DFT results

Experimentally, Ni2MnIn (Fm-3m) has a volume of 13.96 Å³/atom (diffraction). r2SCAN meta-GGA gives L21 Ni2MnIn a volume of 14 Å^3/atom.

DFT (PBE) gives tetragonal BeB5P3 in P-42m a volume of 10 Å^3/atom.